With PBEsol, we obtain for rock-salt HfN [Fm-3m] a phonon-limited resistivity at 300 K along the best direction of 11.00 μΩ cm, a ratio of the highest to the lowest resistivity by direction of 1.00, a phonon-limited resistivity at 77 K by Ziman's formula of 1.39 μΩ cm, a rise of the phonon-limited resistivity with temperature at 300 K of 0.416 % per K, a Drude lifetime of the electrons at 300 K of 5.1 fs and a plasma energy in PBEsol of 9.32 eV. In the lab, HfN (Fm-3m) shows a plasma energy of 7.3 eV (film, 295 K, Drude-Lorentz fit to published optical spectra).
With r²SCAN+rVV10, we obtain for Y3Ca2Se4I2 [P-3m1, #164] a magnetic moment of 0.00 μB/atom.
With r2SCAN, we obtain for SrCa4Ir [I4/m] a bulk modulus of 18 GPa.
Calculations on the Si2BP (001) surface [I-42d, #122] with r2SCAN (remark: may be polar) yield a surface energy of 1.74 J/m2.